- WCo (space group R-3m), (11-20) face, slab thickness = 5.4 Å: PBEsol calculated band gap Eg 0.00 eV
- TiAs (space group P213), (001) face, slab thickness = 12.5 Å: HSE06 calculated band gap Eg 0.00 eV [expt.: bulk TiAs (P63/mmc): band gap = 0 eV (metallic, no gap)]
- ScAsTe (space group P4/nmm), (100) face, slab thickness = 3.9 Å: LDA (remark: doubtful: the gap is so narrow that the bands may be crossed or inverted) calculated band gap Eg 0.07 eV
- NiS2 (space group P21/c), atomically thin sheet, 1 ML: PBEsol+DMFT calculated band gap Eg 0.62 eV [expt.: bulk NiS2 (Pa-3): band gap = 0.27 eV]
- RuNi2Cu (space group P-6m2), (11-20) face, slab thickness = 3.8 Å: HSE06 calculated band gap Eg 0.00 eV
- SrTiIr (space group P4/nmm), (100) face, slab thickness = 8.6 Å: PBEsol calculated band gap Eg 0.00 eV
- Pd2NiSn4 (space group R-3m), (10-11) face, slab thickness = 3.6 Å: HSE06 calculated band gap Eg 0.00 eV
- SbTeSe (space group C2/m), (100) face, slab thickness = 6.3 Å: HSE12s calculated band gap Eg 0.00 eV
- BaPdGe3 (space group I4mm): HSE12s calculated band gap Eg 0.00 eV
- Nb2PdSi2 (space group P4/mbm), (101) surface, 12.7 Å film: HISS calculated band gap Eg 0.00 eV
- Ba2GaSn6 (space group Fm-3m), (110) face, slab thickness = 14.4 Å: optB88-vdW calculated band gap Eg 0.00 eV
- Ga4AlPSb4 (space group R3m), (11-20) face, slab thickness = 8.5 Å: HSE06 calculated band gap Eg 1.32 eV
- Ca2RhN2 (space group I4/mmm), (001) face, slab thickness = 6.1 Å: HSE06 calculated band gap Eg 0.00 eV
- Pb3Sn2STe4 (space group R3m), (11-20) surface, 8.9 Å film: HSE06 calculated band gap Eg 1.39 eV
- Cs2Y2S3Te (space group P3m1), (11-20) face, slab thickness = 6.2 Å: HISS+SOC calculated band gap Eg 2.55 eV
- Ni2Cu7 (space group P-31m), (10-10) face, slab thickness = 3.7 Å: r2SCAN+rVV10 calculated band gap Eg 0.00 eV
- V3SiGe5 (space group C2): PBEsol calculated band gap Eg 0.00 eV
- Cs2Pd3S4 (space group Fmmm), (110) surface, 5.4 Å film: HISS calculated band gap Eg 1.20 eV
- La3Ni2Si3 (space group Cmcm), (110) face, slab thickness = 7.6 Å: r²SCAN calculated band gap Eg 0.00 eV
- NaB6C (space group Amm2): HSE12s calculated band gap Eg 2.33 eV
- Ca4H6BrCl (space group C2/m): PBEsol calculated band gap Eg 1.34 eV
- BaInP (space group Pnma): sX-LDA calculated band gap Eg 0.00 eV
- Zr6NO2 (space group Pnnm), (001) face, slab thickness = 4.9 Å: HSE06 calculated band gap Eg 0.00 eV
- Zr10Ga6N (space group P-31m), (11-20) face, slab thickness = 8.1 Å: HSE06 calculated band gap Eg 0.00 eV